Computed values

With B3LYP, we obtain for monoclinic bismuth manganese trioxide (C2/c) a net spin moment of 0.80 μB/atom. Experimentally, BiMnO3 (C2/c) has a saturation moment per atom of 0.78 μB (monoclinic perovskite, ceramic, 5 K, magnetization).
With r2SCAN+U, we obtain for monoclinic KNiCoF6 (potassium nickel cobalt fluoride) (C2) a net spin moment of 0.00 μB/atom.